Q: What does r²SCAN give for BaAg2HfSe4 in I222?
A: The ΔE_f is -1.2 eV/atom.

Task: estimate the PET-OMAD-S (machine-learned potential) result for Ga2BPAs2 in Imm2.
Answer: G_VRH 53.98 GPa, VRH Young's modulus 134.0 GPa, Hill-averaged Poisson ratio 0.242, empirical Vickers hardness estimate 8.150 GPa, polycrystalline longitudinal elastic wave velocity v_l 5.630 km/s and isotropic aggregate V_S 3.286 km/s

Q: What does GGA-PBEsol give for Co4MnHf5 in P4/mmm?
A: The mean density of states in a window of roughly ±0.2 eV centred on E_F is 0.773 states/eV per atom, the degree of spin polarisation around E_F is -5.84 % and the largest local spin magnetic moment μ_spin is 0.817 Bohr magnetons.

Task: estimate the LDA (VWN) result for CuAg7 in I4/mmm.
Answer: calculated band-gap energy 0.0 eV

Task: estimate the HSE06 result for BiPTe2S4 in P1.
Answer: calculated band-gap energy 1.7 eV

Q: What does PET-OMat-S (machine-learned potential) give for Cu2USi2 in P4/nmm?
A: The min. optical phonon freq. at Γ (imag. as negative) is 47.97 cm^-1.

Task: estimate the PBEsol+D3 result for H8NC3Cl in P21/c.
Answer: harmonic mean of the directional hole effective masses 3.693 m0

Q: What does EV93 give for Zr3NiO in Cmcm (+1% uniaxial strain along [100])?
A: The mean density of states in a window of roughly ±0.2 eV centred on E_F is 0.716 states/eV per atom.

Task: estimate the BEEF-vdW result for CuIn4GaO8 in F-43m (remark: doubtful: the average over energy may be far from the value at the Fermi level itself, and can even change the other way).
Answer: mean density of states in a window of roughly ±0.4 eV centred on E_F 0.399 states/eV per atom and degree of spin polarisation around E_F -35.60 %

Q: What does HSE06 give for ZrNaPO5 in C2/c (+3.6% (001) biaxial strain) (remark: doubtful)?
A: The extinction coefficient at 193 nm is 0.237.

Q: What does GGA-PBEsol give for Ni2HgGa in P42/mmc?
A: The mean density of states in a window of roughly ±0.4 eV centred on E_F is 0.559 states/eV per atom.

Task: estimate the TM result for ZnFeMnMo in F-43m.
Answer: ΔE_f 0.1 eV/atom

Task: estimate the r²SCAN+D3(BJ) result for Sb2O3 in P21/m.
Answer: conduction-band effective mass 1.53 m0

Q: What does rVV10 give for C9H8BrNS in P-1?
A: The ΔE_f is 0.0 eV/atom.

Task: estimate the LDA result for AlTlPAs in Pmm2 (remark: doubtful: it includes the strain energy of another functional's geometry).
Answer: ΔE_f -0.1 eV/atom

Task: estimate the PET-MAD-S 1.6 (machine-learned potential) result for SnAlLiSe4 in I-4.
Answer: ΔE_f -0.9 eV/atom

Task: estimate the r²SCAN+D3(BJ) result for K6H4ClF in C2/m.
Answer: V/N 23 Å³ per atom

Q: What does r²SCAN give for SnZnCuAgTe4 in C2?
A: The cell length a is 8.814 Å, the length of lattice vector b is 12.49 Å, the cell length c is 6.235 Å, the ρ_calc is 5.922 g/cm^3 and the mean distance to the closest neighbouring atom is 2.635 Å.

Q: What does LDA give for BiSrO3 in C2/m?
A: The V/N is 15 Å³ per atom.
As measured, BiSrO3 (P21/c) has a volume of 15.38 Å³/atom (diffraction).

Q: What does r²SCAN give for Cd2Sn2ZnSe5 in R3m (at 1.5 GPa)?
A: The V/N is 23 Å³ per atom.

Q: What does AM05 give for Pd2PtSc in P4/mmm (remark: doubtful: it includes the strain energy of another functional's geometry)?
A: The ΔE_f is -0.9 eV/atom.

Task: estimate the HISS result for AlRh2Pt3 in Cmmm.
Answer: mean density of states in a window of roughly ±0.4 eV centred on E_F 0.667 states/eV per atom

Task: estimate the BEEF-vdW result for InAg8 in I4/mmm.
Answer: calculated band-gap energy 0.0 eV

Task: estimate the HSE06+D3(BJ) result for GeS (germanium(II) sulfide) in Imma (3 GPa).
Answer: calculated band-gap energy 0.8 eV
In experiments on GeS (Pnma) at ambient pressure, the band gap is 1.59 eV (single crystal, room-temperature absorption).

Task: estimate the HSE06+D3 result for C16H28CuN2O2 in C2/c (-0.75% biaxial strain in the (100) plane).
Answer: cell length a 11.01 Å, length of lattice vector b 9.684 Å, cell length c 15.91 Å, ρ_calc 1.355 g/cm^3, mean distance to the closest neighbouring atom 1.140 Å and distance from carbon to the closest atom in its first coordination shell 1.080 Å

Q: What does LDA give for MnCuCs2I5Cl in Fmm2 (spiral magnetic structure, 120° turn angle)?
A: The net magnetization is 0.0 μB per atom.

Task: estimate the LDA result for Mo5Hf in Cmmm.
Answer: mean density of states in a window of roughly ±0.2 eV centred on E_F 0.480 states/eV per atom

Q: What does HSE06+D3 give for SnF4 (tin tetrafluoride) in C2/c (2 GPa) (remark: without LO-TO splitting)?
A: The highest optical phonon frequency at Γ is 562 cm^-1.

Task: estimate the PBEsol+DMFT result for MnCu2Ba2O2Se2 in I4/mmm.
Answer: largest persistent d-electron local moment in the paramagnet 4.658 Bohr magnetons and largest instantaneous d-electron local moment 4.692 Bohr magnetons

Task: estimate the LDA (VWN) result for AlPd2Ni3 in C2/m (constrained to the Ni3Cu2Al lattice).
Answer: calculated band-gap energy 0.0 eV

Q: What does BEEF-vdW give for Zr2GeC in P63/mmc (on the lattice of Zr2PbC)?
A: The mean density of states in a window of roughly ±0.2 eV centred on E_F is 0.481 states/eV per atom.

Task: estimate the PBEsol+DMFT result for Ga2Co4FeMn in R-3m (R-3m-ordered, unlike-pair fraction 100%).
Answer: largest persistent d-electron local moment in the paramagnet 3.377 Bohr magnetons and largest instantaneous d-electron local moment 3.573 Bohr magnetons